According to r²SCAN, MgHfN2 (R-3m) has a length of lattice vector a of 3.173 angstrom, a lattice parameter c of 15.31 angstrom, a crystallographic density Dx of 8.616 g/cc, a mean nearest-neighbor separation of 2.213 angstrom, a shortest Hf–neighbor distance in the first coordination shell of 2.194 angstrom and a maximum first-shell bond length around hafnium of 2.194 angstrom.
At the r2SCAN+rVV10 level, SnHgSe₂ (R3m, no. 160) shows a length of lattice vector a of 4.159 angstrom, a lattice parameter c of 23.91 angstrom, a crystallographic density Dx of 6.636 g/cc and a mean nearest-neighbor separation of 2.674 angstrom.
According to r²SCAN, Ti₄Ta₄CrMo (P-1, no. 2) has a length of lattice vector a of 5.366 angstrom, a b of 5.370 angstrom, a lattice parameter c of 6.331 angstrom, a crystallographic density Dx of 10.59 g/cc, a mean nearest-neighbor separation of 2.654 angstrom and a shortest Ti–neighbor distance in the first coordination shell of 2.649 angstrom.
As measured, ScAgSe2 (orthorhombic, AgErSe2 type, P212121) has a density of 5.33 g/cm³ (X-ray density). At the r²SCAN level, ScAgSe₂ (R3m, no. 160) shows a length of lattice vector a of 3.925 angstrom, a lattice parameter c of 21.40 angstrom, a crystallographic density Dx of 5.424 g/cc, a mean nearest-neighbor separation of 2.631 angstrom, a shortest Sc–neighbor distance in the first coordination shell of 2.675 angstrom and a maximum first-shell bond length around scandium of 3.168 angstrom.
As measured, unstrained BaSi2 (P6/mmm) has a = 4.39, c = 4.83 Å (diffraction). As measured, unstrained BaSi2 (orthorhombic BaSi2 type, Pnma) has a density of 3.68 g/cm³. At the r²SCAN level, barium disilicide (P6/mmm, no. 191) (uniaxial strain ε = -1% along [11-20]) shows a length of lattice vector a of 4.133 angstrom, a lattice parameter c of 5.118 angstrom, a crystallographic density Dx of 4.282 g/cc, a mean nearest-neighbor separation of 2.743 angstrom, a shortest Si–neighbor distance in the first coordination shell of 2.374 angstrom and a maximum first-shell bond length around silicon of 2.378 angstrom.
At the r²SCAN level, CaBePH (P3m1, no. 156) shows a length of lattice vector a of 3.770 angstrom, a lattice parameter c of 4.418 angstrom, a crystallographic density Dx of 2.475 g/cc and a mean nearest-neighbor separation of 1.848 angstrom.
According to rVV10, SnMoS₄ (Cm, no. 8) (biaxial ε∥ = +4.5%, (100) plane) has a length of lattice vector a of 11.48 angstrom, a b of 3.597 angstrom, a lattice parameter c of 6.714 angstrom, a crystallographic density Dx of 4.176 g/cc, a mean nearest-neighbor separation of 2.474 angstrom and a shortest Mo–neighbor distance in the first coordination shell of 2.341 angstrom.
At the r²SCAN level, Ge₂BiSbTe₅ (Cm, no. 8) shows a length of lattice vector a of 13.68 angstrom, a b of 6.130 angstrom, a lattice parameter c of 9.643 angstrom, a crystallographic density Dx of 6.257 g/cc, a mean nearest-neighbor separation of 2.813 angstrom and a ∠(a, c) of the conventional cell of 133.0 deg.
In the lab, unstrained Al2Se3 (monoclinic, Cc) shows a density of 3.91 g/cm³. At the r²SCAN level, aluminum selenide (Cc, no. 9) (biaxial ε∥ = +1%, (001) plane) shows a length of lattice vector a of 11.94 angstrom, a b of 6.844 angstrom, a lattice parameter c of 7.389 angstrom, a crystallographic density Dx of 3.749 g/cc, a mean nearest-neighbor separation of 2.363 angstrom and a shortest Al–neighbor distance in the first coordination shell of 2.317 angstrom.
At the r²SCAN level, LiAuH₂ (R-3m, no. 166) (uniaxial strain ε = +3% along [0001]) shows a length of lattice vector a of 3.185 angstrom, a lattice parameter c of 14.73 angstrom, a crystallographic density Dx of 7.926 g/cc, a mean nearest-neighbor separation of 1.740 angstrom, a shortest H–neighbor distance in the first coordination shell of 1.651 angstrom and a maximum first-shell bond length around hydrogen of 1.651 angstrom.
In the lab, TiSi2 (Fddd) shows a = 4.8, b = 8.268, c = 8.552 Å (diffraction, on the paper's own axes). In the lab, unstrained TiSi2 (C54, Fddd) shows a density of 4.126 g/cm³ (X-ray). According to r²SCAN, C54-titanium disilicide (uniaxial strain ε = -1.2% along [001]) has a length of lattice vector a of 4.793 angstrom, a b of 8.224 angstrom, a lattice parameter c of 8.430 angstrom, a crystallographic density Dx of 4.159 g/cc, a mean nearest-neighbor separation of 2.512 angstrom and a shortest Ti–neighbor distance in the first coordination shell of 2.528 angstrom.
At the HSE level, Li₄CuNBr₂ (Immm, no. 71) shows a length of lattice vector a of 3.704 angstrom, a b of 6.248 angstrom, a lattice parameter c of 11.93 angstrom, a crystallographic density Dx of 3.190 g/cc, a mean nearest-neighbor separation of 2.113 angstrom and a mean separation ⟨d⟩ between bromine and its 6 closest neighbors of 2.687 angstrom.
According to r²SCAN, YScZn₆ (P4/mmm, no. 123) has a length of lattice vector a of 4.529 angstrom, a lattice parameter c of 6.502 angstrom, a crystallographic density Dx of 6.552 g/cc and a mean nearest-neighbor separation of 2.760 angstrom.
Measurements on unstrained LiNbO3 (R3c) find a = 5.147, c = 13.856 Å (hexagonal axes) and a density of 4700 kg/m³ (single crystal, trigonal 3m). At the r²SCAN level, ferroelectric lithium niobate (R3c, no. 161) (biaxial ε∥ = +2%, (0001) plane) shows a length of lattice vector a of 5.240 angstrom, a lattice parameter c of 13.74 angstrom, a crystallographic density Dx of 4.509 g/cc, a mean nearest-neighbor separation of 1.929 angstrom, a shortest Li–neighbor distance in the first coordination shell of 2.115 angstrom and a maximum first-shell bond length around lithium of 2.256 angstrom.
Measurements on unstrained VO2 (rutile, P42/mnm) find a = 4.53, c = 2.869 Å (high-temperature tetragonal phase). Measurements on unstrained VO2 (tetragonal, P42/mnm) find a density of 4.65 g/cm³ (theoretical density). According to r²SCAN, rutile vanadium dioxide (P4₂/mnm, no. 136) (uniaxial strain ε = +2% along [110]) has a length of lattice vector a of 4.588 angstrom, a lattice parameter c of 2.814 angstrom, a crystallographic density Dx of 4.652 g/cc, a mean nearest-neighbor separation of 1.910 angstrom, a shortest O–neighbor distance in the first coordination shell of 1.903 angstrom and a maximum first-shell bond length around oxygen of 1.974 angstrom.
According to r²SCAN, In₃GaP₃Sb (R3m, no. 160) (uniaxial strain ε = +3% along [1-100]) has a length of lattice vector a of 4.303 angstrom, a lattice parameter c of 41.04 angstrom, a crystallographic density Dx of 4.857 g/cc, a mean nearest-neighbor separation of 2.522 angstrom, a shortest Sb–neighbor distance in the first coordination shell of 2.620 angstrom and a maximum first-shell bond length around antimony of 2.832 angstrom.
At the r²SCAN level, Rb3KI4 (Cmmm) shows a length of lattice vector a of 10.37 angstrom, a b of 14.65 angstrom, a lattice parameter c of 5.179 angstrom, a crystallographic density Dx of 3.391 g/cc, a mean nearest-neighbor separation of 3.635 angstrom and a shortest K–neighbor distance in the first coordination shell of 3.605 angstrom.
According to HSE, ordered Ba₀.₇₅Ca₀.₂₅Te (Cmmm, no. 65) has a length of lattice vector a of 9.744 angstrom, a b of 13.78 angstrom, a lattice parameter c of 4.873 angstrom, a crystallographic density Dx of 4.887 g/cc, a mean nearest-neighbor separation of 3.389 angstrom and a mean separation ⟨d⟩ between barium and its 6 closest neighbors of 3.484 angstrom.
According to r2SCAN+D3(BJ), HfSnS₄ (P-3m1, no. 164) has a length of lattice vector a of 3.639 angstrom, a lattice parameter c of 11.81 angstrom, a crystallographic density Dx of 5.218 g/cc, a mean nearest-neighbor separation of 2.551 angstrom, a shortest Sn–neighbor distance in the first coordination shell of 2.563 angstrom and a maximum first-shell bond length around tin of 2.563 angstrom.
According to r²SCAN, TaRu₂Pt (I-4m2, no. 119) has a length of lattice vector a of 3.890 angstrom, a lattice parameter c of 7.832 angstrom, a crystallographic density Dx of 16.20 g/cc and a mean nearest-neighbor separation of 2.751 angstrom.
When CuBiW2O8 (P1) is measured, a = 6.074, b = 6.083, c = 5.006 Å (crystal structure determination, on the paper's own axes). At the GGA-PBEsol level, CuBiW₂O₈ (P1, no. 1) shows a length of lattice vector a of 5.009 angstrom, a b of 6.022 angstrom, a lattice parameter c of 6.166 angstrom, a crystallographic density Dx of 8.017 g/cc, a mean nearest-neighbor separation of 1.871 angstrom and a shortest Cu–neighbor distance in the first coordination shell of 1.826 angstrom.
As measured, unstrained NaCoO2 (O3 three-layer trigonal, R-3m) has a = 2.889, c = 15.609 Å (single crystal, hexagonal setting, single-crystal diffraction). At the GGA-PBEsol level, α-sodium cobalt oxide (biaxial ε∥ = +1%, (0001) plane) shows a length of lattice vector a of 2.919 angstrom, a lattice parameter c of 15.34 angstrom, a crystallographic density Dx of 5.011 g/cc, a mean nearest-neighbor separation of 2.033 angstrom, a shortest O–neighbor distance in the first coordination shell of 1.935 angstrom and a maximum first-shell bond length around oxygen of 1.935 angstrom.
According to r²SCAN, In₄Al₃PAs₆ (R3m, no. 160) has a length of lattice vector a of 4.162 angstrom, a lattice parameter c of 71.65 angstrom, a crystallographic density Dx of 4.731 g/cc and a mean nearest-neighbor separation of 2.510 angstrom.
At the r²SCAN level, YSi₂TaO₈ (I-4m2, no. 119) shows a length of lattice vector a of 6.671 angstrom, a lattice parameter c of 5.938 angstrom, a crystallographic density Dx of 5.707 g/cc and a mean nearest-neighbor separation of 1.715 angstrom.